DFT results

Compound  Space group  Case  Method  Remark  Enthalpy of formation [eV/atom]  expt.
tetragonal Pt<sub>6</sub>SiZn  No. 123  -  MACE-MPA-0 (machine-learned potential)  -  -0.36  -
cubic Al<sub>3</sub>Co<sub>4</sub>Fe  No. 229  -  DFT-LDA  -  -0.49  -
Pb3SnTi2O9  Cmmm  -  GGA-PBEsol  -  -2.05  -
tetragonal O<sub>8</sub>Si<sub>2</sub>TiZr  No. 119  -  GGA-PBE  doubtful: it includes the strain energy of another functional's geometry  -2.88  -
hexagonal GaSe  No. 187  -  r2SCAN+rVV10  -  -0.68  formation enthalpy -159 kJ/mol, or -0.824 eV/atom (298 K)
trigonal Mo<sub>3</sub>S<sub>4</sub>Se<sub>4</sub>V  No. 156  -  PBE+D3(BJ)  -  -0.84  -
RuFe  Cmmm  -  r²SCAN  doubtful: it includes the strain energy of another functional's geometry  0.16  -
Pb2Si4CGe5  P3m1  -  r²SCAN  -  0.47  -
orthorhombic PSbSr<sub>3</sub>  No. 25  -  GGA-PBEsol  -  -0.84  -
trigonal Co<sub>6</sub>CuNi<sub>5</sub>  No. 156  -  PET-OMat-S (machine-learned potential)  -  0.00  -
trigonal AlHfN<sub>2</sub>ScZr<sub>3</sub>  No. 156  -  SevenNet-0 (machine-learned potential)  -  -1.03  -
tetragonal BiCa<sub>2</sub>O<sub>6</sub>Ta  No. 123  -  GGA-PBE  -  -2.13  -
orthorhombic CoPt<sub>3</sub>Si<sub>8</sub>  No. 65  -  MACE-MPA-0 (machine-learned potential)  -  -0.43  -
AgCu2In  F-43m  -  GGA-PBEsol  -  0.05  -
KLaSn2O6  I-42m  -  DFT-LDA  doubtful: it includes the strain energy of another functional's geometry  -2.46  -
trigonal In<sub>4</sub>SSe<sub>3</sub>  No. 156  P3m1 order with 0% unlike pairs  optB88-vdW  doubtful: it includes the strain energy of another functional's geometry  -0.53  -
trigonal C<sub>2</sub>GeSi  No. 156  P3m1 order with 12% unlike pairs  GGA-PBEsol  -  0.08  -
cubic AlN  No. 216  -  PBE+D3  -  -1.47  AlN (P63mc): formation enthalpy -76.47 kcal/mol (single crystal, 298.15 K, direct nitridation calorimetry)
tetragonal O<sub>6</sub>Pb<sub>2</sub>TiZr  No. 123  -  GGA-PBE  -  -2.35  -
SrAu2ZrSe4  Imm2  -  PW91  doubtful: it includes the strain energy of another functional's geometry  -0.81  -
monoclinic AlAsIn<sub>7</sub>P<sub>7</sub>  No. 6  -  PET-OMat-S (machine-learned potential)  -  -0.27  -
Li16Sb2N8O  R-3  -  SevenNet-0 (machine-learned potential)  -  -0.60  -
orthorhombic Se<sub>8</sub>Ti<sub>3</sub>Zr  No. 21  -  DFT-LDA  doubtful: it includes the strain energy of another functional's geometry  -0.98  -
SnC7  P-43m  -  GGA-PBE  -  1.32  -
orthorhombic O<sub>3</sub>PbSn  No. 29  -  GGA-PBEsol  -  -1.49  -
monoclinic PbSi<sub>11</sub>  No. 8  -  GGA-PBE  -  0.12  -
tetragonal Cu<sub>2</sub>Ge<sub>2</sub>Sr  No. 139  -  PET-OMat-S (machine-learned potential)  -  -0.37  -
W3ReS5Se3  #156  -  r²SCAN  doubtful: it includes the strain energy of another functional's geometry  -0.64  -
orthorhombic NbSi<sub>4</sub>Ti  No. 22  -  PET-OMat-S (machine-learned potential)  -  -0.55  -
orthorhombic BCCoCu  No. 38  -  GGA-PBEsol  -  0.34  -
trigonal B<sub>2</sub>I<sub>8</sub>Mg  No. 164  -  PET-OMat-S+D3(BJ) (machine-learned potential)  -  -0.40  -
CdMnO3  I4/mcm  -  RPBE  doubtful: it includes the strain energy of another functional's geometry  -1.30  -